DFT results

1. Li3SbS3Te (R3m): GGA-PBEsol volume 29.6 A^3/atom
2. AgInSe2 (P3m1): OFR2 volume 27.7 A^3/atom [experiment: AgInSe2 (I-42d): volume = 27.27 Å³/atom (diffraction)]
3. Ti3NbW2Al2 (I4mm): GGA-PBEsol volume 16.0 A^3/atom
4. InGa7Se6S2 (P3m1): r2SCAN+D3(BJ) volume 24.3 A^3/atom
5. half-Heusler TiCoAs, under 16 GPa: GGA-PBEsol volume 13.2 A^3/atom
6. TaNb2AsP2 (Imm2): PET-OMAD-S (machine-learned potential) volume 16.1 A^3/atom
7. Hg8S7Se (P3m1): r²SCAN volume 26.5 A^3/atom
8. zinc-blende GaSb (F-43m), -2% biaxial strain in the (001) plane: HSE volume 28.2 A^3/atom
9. dialuminum triselenide (Al2Se3) (R-3m): PET-OMat-S+D3(BJ) (machine-learned potential) volume 21.1 A^3/atom [experiment: Al2Se3 (Cc): volume = 24.63 Å³/atom (diffraction)]
10. RbAlSi (P6_3/mmc): GGA-PBEsol volume 29.7 A^3/atom
11. NBrCl (P-1), +2.4% isotropic strain within the (100) plane: rVV10 volume 27.3 A^3/atom
12. CuBOSe (Cc): GGA-PBEsol volume 12.7 A^3/atom
13. AlB6N4P3 (R3m), +3% isotropic strain within the (0001) plane: HSE volume 9.5 A^3/atom
14. Ti6MoSn (Pm-3): PET-MAD-S 1.6 (machine-learned potential) volume 17.2 A^3/atom
15. HgZnSe2 (R3m): r²SCAN volume 26.0 A^3/atom
16. ordered Mg0.5Hg0.5Te (I-42d), under 2 GPa: PET-OMAD-S (machine-learned potential) volume 32.4 A^3/atom
17. BaSr2SnN (P4/mmm): DFT-LDA volume 28.0 A^3/atom
18. Mg3ZnO4 (Pm-3m), +2% biaxial strain in the (001) plane: r²SCAN volume 9.6 A^3/atom
19. MoNi3 (P6_3/mmc): r2SCAN+rVV10 volume 11.5 A^3/atom [experiment: MoNi3 (Pmmn): volume = 11.90 Å³/atom (diffraction)]
20. Rb4KAgTe2H2 (I4/mmm): PET-MAD-S 1.6 (machine-learned potential) volume 31.3 A^3/atom
21. SrCa2Bi2 (P-3m1): GGA-PBEsol volume 36.8 A^3/atom
22. Sr2Ta2O7 (Cmcm): SevenNet-l3i5+D3(BJ) (machine-learned potential) volume 14.2 A^3/atom [experiment: Sr2Ta2O7 (Cmc21): volume = 13.84 Å³/atom (diffraction)]
23. Zn2NiSi (P6_3/mmc): r2SCAN+rVV10 volume 13.0 A^3/atom
24. Nb2AuC (P63/mmc): GGA-PBEsol volume 14.6 A^3/atom